Calculated properties

With r2SCAN, we obtain for NiPt5Fe2 (I4/mmm, tetragonal) ((001)-plane biaxial strain: -1.2%) (remark: without LO-TO splitting) an ω_max(Γ) of 233 cm⁻¹.

With PBEsol, we obtain for Sr3Al2As4 (C2/c, monoclinic) (remark: without LO-TO splitting) an ω_max(Γ) of 344 cm⁻¹.

With BEEF-vdW, we obtain for LuRhAu2 (P4/mmm, tetragonal) (in the ScRhAu2 lattice) (remark: without LO-TO splitting) an ω_max(Γ) of 174 cm⁻¹.

Calculations on CaInN (P4/nmm, tetragonal) (in the SrInN lattice) with PBEsol (remark: without LO-TO splitting) yield an ω_max(Γ) of 609 cm⁻¹.

Calculations on Mg3Cu2 (P-3m1, trigonal) with PET-MAD-S 1.6 (machine-learned potential) (remark: without LO-TO splitting) yield an ω_max(Γ) of 292 cm⁻¹.

With PBEsol, we obtain for CaCuAgIn (F-43m, cubic) (remark: without LO-TO splitting) an ω_max(Γ) of 216 cm⁻¹.

With PET-MAD-S 1.6 (machine-learned potential), we obtain for Cs2SnCl3I (I4mm, tetragonal) (remark: without LO-TO splitting) an ω_max(Γ) of 176 cm⁻¹.

With r2SCAN, we obtain for Ti2CuAg3 (P-6m2) (+1.5% biaxial strain in the (11-20) plane, other dimensions held) (remark: without LO-TO splitting) an ω_max(Γ) of 203 cm⁻¹.

Calculations on ordered Mg0.4Cd0.6Te (I-4m2, tetragonal) (uniaxially strained by +2.4% along [100]) with r²SCAN+D4 (remark: without LO-TO splitting) yield an ω_max(Γ) of 275 cm⁻¹.

Calculations on α-Si3N4 (shear strain of +4.5% between the [0001] and [11-20] directions) with r2SCAN (remark: without LO-TO splitting) yield an ω_max(Γ) of 1040 cm⁻¹. When unstrained Si3N4 (P31c) is measured, the highest zone-centre phonon is 1034 cm⁻¹ (powder, Raman spectroscopy at room temperature).

With PBEsol, we obtain for ordered Mg0.25Cd0.75Te (R3m, rhombohedral) (remark: without LO-TO splitting) an ω_max(Γ) of 259 cm⁻¹.

With PBEsol, we obtain for PbZn3SSe3 (P3m1, trigonal) (remark: without LO-TO splitting) an ω_max(Γ) of 281 cm⁻¹.